Computed values

| compound | symmetry | system | theory | result | measured |
|---|---|---|---|---|---|
| Al7P2As3Bi2 | R3m | - | PET-OMat-S (machine-learned potential) | volume 25.2 Å³/atom | - |
| SrCa3Mg4 | No. 123 | - | GGA-PBEsol | bulk modulus 25 GPa | - |
| Mo4Al | No. 87 | - | PET-OMat-S (machine-learned potential) | formation energy -0.11 eV/atom | - |
| CdZnS2 | No. 156 | under biaxial strain of -1% in the (0001) plane | PET-OMAD-S+D3(BJ) (machine-learned potential) | volume 21.0 Å³/atom | - |
| Ba2CoPO6 | No. 225 | AFM, alternating (001) planes | HSE | magnetic moment 0.00 μB/atom | - |
| SrSnHf2O6 | No. 146 | - | GGA-PBEsol | bulk modulus 81 GPa | - |
| Sc3BiO | No. 221 | at the lattice parameters of Sc3InO | MS1 | density of states within about 0.2 eV of the Fermi level 1.069 states/eV per atom | - |
| Fe3GeTe2 | No. 194 | - | optB88-vdW | density of states within about 0.4 eV of the Fermi level 0.848 states/eV per atom; spin polarisation near the Fermi level -22.78 %; largest spin moment on one atom 2.426 μB | ordered moment = 1.625 μB (for Fe, saturation moment per Fe at 0 K) |
| Ti3Mo | I4/mmm | - | LDA | mean Fermi velocity 2.181 10⁵ m/s | - |
| scheelite-type CaWO4 | - | under biaxial strain of +1% in the (100) plane | GGA-PBEsol | electron effective mass 3.31 m_e | - |
| In2GaPAs2 | No. 6 | - | r²SCAN | onset of strong absorption (10 per μm) 1.978 eV; reflectance at 589 nm 37.48 %; refractive index at 589 nm 4.037; extinction coefficient at 589 nm 0.676; refractive index at 193 nm 1.335; extinction coefficient at 193 nm 2.626 | - |
| Rb2K2ZnP2 | R-3m | +3.6% uniaxial strain along [1-100] | PET-OMat-S (machine-learned potential) | volume 37.9 Å³/atom | - |
| TiO3 | No. 63 | - | GFN1-xTB (tight binding) | lowest optical phonon at the zone centre (negative if imaginary) 152.5 cm⁻¹ | - |
| Pd4AgCuAl2 | No. 166 | - | PET-OMat-S (machine-learned potential) | lowest optical phonon at the zone centre (negative if imaginary) 70.18 cm⁻¹ | - |
| SrZn2Sb2 | No. 164 | +2.4% uniaxial strain parallel to [1-100] | r²SCAN | density of states within about 0.2 eV of the Fermi level 0.031 states/eV per atom; energy relative to the unstrained cell 3.513 meV/atom; uniaxial stress, positive in tension 1.838 GPa | - |
| ZrTaW2C4 | No. 12 | under 3 GPa | LDA | density of states within about 0.2 eV of the Fermi level 0.242 states/eV per atom | - |